DFT results

BaB<sub>2</sub>PbO<sub>6</sub> (No. 148) (+2% equibiaxial strain in (10-10)) was studied in HSE, where its computed direct gap E<sub>g</sub>,dir equals 3.945 eV.
Within WC, Be<sub>2</sub>HgSSe<sub>2</sub> (No. 36) is found to have a computed direct gap E<sub>g</sub>,dir of 1.821 eV.
SrGe5Te6 (C2/m) was studied in HISS+SOC, where its computed direct gap E<sub>g</sub>,dir equals 1.203 eV.
Experiment gives unstrained CuGaSe2 (chalcopyrite, I-42d) a band gap of 1.67 eV (direct). Within HSE, chalcopyrite CuGaSe<sub>2</sub> ((110) in-plane biaxial strain of +2.25%, no out-of-plane cell relaxation) is found to have a computed direct gap E<sub>g</sub>,dir of 1.204 eV, an E<sub>strained</sub> − E<sub>unstrained</sub> of 10.26 meV per atom and a ⟨σ<sub>∥</sub>⟩ (tension positive) of 3.139 GPa.
Measurements on Al0.5In0.5N (alloy, wurtzite, P63mc) find an optical gap of 2.56 eV (film, sputtered on sapphire, degenerate n-type 10^20-10^21 cm-3, Burstein-Moss shifted). InAlN2 (I-42d) (-1.5% uniaxial strain along [001]) was studied in revPBE0, where its computed direct gap E<sub>g</sub>,dir equals 3.220 eV.
Within r2SCAN0, AgBSe<sub>2</sub> (No. 9) (external pressure of 4 GPa) is found to have a computed direct gap E<sub>g</sub>,dir of 2.644 eV.
MgYScHfO6 (R3) (-1.2% biaxial strain in the (0001) plane) was studied in HSE, where its computed direct gap E<sub>g</sub>,dir equals 6.481 eV.
Fr<sub>2</sub>NbSeI<sub>5</sub> (No. 107) (at the lattice parameters of Fr<sub>2</sub>NbSeBr<sub>5</sub>) was studied in GGA-PBEsol, where its computed direct gap E<sub>g</sub>,dir equals 0.281 eV.
Within M05, AsP<sub>3</sub> (No. 146) is found to have a computed direct gap E<sub>g</sub>,dir of 2.914 eV.
Within MS2, Cd<sub>3</sub>S<sub>2</sub>Se (No. 36) is found to have a computed direct gap E<sub>g</sub>,dir of 1.327 eV.
As measured, unstrained WMoS4 (alloy, P63/mmc) has a smallest direct gap of 1.92 eV (80 K, reflectance). Within LDA, WMoS<sub>4</sub> (tungsten molybdenum sulfide) (No. 187) ((0001) in-plane biaxial strain of +4.5%, no out-of-plane cell relaxation) (remark: doubtful: the gap is so narrow that the bands may be crossed or inverted) is found to have a computed direct gap E<sub>g</sub>,dir of 1.073 eV.
AlIn<sub>3</sub>Si<sub>2</sub>S<sub>2</sub> (No. 5) was studied in GW (G0W0 from HSE06), where its computed direct gap E<sub>g</sub>,dir equals 1.808 eV.
When unstrained Sr2SnO4 (Cmce) is measured, the optical gap is 4.6 eV (roughly, at an unstated temperature, by optical absorption). Within PBEsol+D3(BJ), Sr2SnO4 (Cmce) (-3% biaxial strain in the (100) plane) is found to have a computed direct gap E<sub>g</sub>,dir of 3.435 eV.
Within HSE06+D3, CTe<sub>2</sub> (No. 205) is found to have a computed direct gap E<sub>g</sub>,dir of 2.211 eV.
Al<sub>2</sub>NP (No. 31) (-1% equibiaxial strain in (001)) was studied in HSE, where its computed direct gap E<sub>g</sub>,dir equals 1.119 eV.
Within LDA, ZrTe2 (P21/m) (remark: doubtful: the gap is so narrow that the bands may be crossed or inverted) is found to have a computed direct gap E<sub>g</sub>,dir of 0.321 eV.
Cs<sub>2</sub>CaCd<sub>2</sub>Se<sub>4</sub> (cesium calcium cadmium selenide) (No. 12) was studied in r2SCAN+D3(BJ)-ATM, where its computed direct gap E<sub>g</sub>,dir equals 2.082 eV.
tetragonal CuRb₄KO₂Se (#123) was studied in HSE, where its computed direct gap E<sub>g</sub>,dir equals 2.265 eV.
In experiments on ZnTe (zincblende, F-43m), the band gap is 2.3 eV. Within LDA, ZnTe (zinc telluride) (No. 156) is found to have a computed direct gap E<sub>g</sub>,dir of 1.274 eV.
Within evGW0@r2SCAN, SrCaNI (No. 186) is found to have a computed direct gap E<sub>g</sub>,dir of 3.391 eV.
Within M06-2X, BaSr<sub>2</sub>Tl<sub>3</sub>S<sub>3</sub>Cl<sub>3</sub> (No. 8) (+1% equibiaxial strain in (001)) is found to have a computed direct gap E<sub>g</sub>,dir of 5.314 eV.
MgAg<sub>2</sub>SnS<sub>4</sub> (magnesium silver tin sulfide) (No. 111) was studied in r2SCANh, where its computed direct gap E<sub>g</sub>,dir equals 1.544 eV.
Within WC, LiTiPdAl (F-43m) is found to have a computed direct gap E<sub>g</sub>,dir of 1.244 eV.
Lu<sub>3</sub>YO<sub>6</sub> (lutetium yttrium oxide) (No. 156) was studied in r²SCAN, where its computed direct gap E<sub>g</sub>,dir equals 4.679 eV.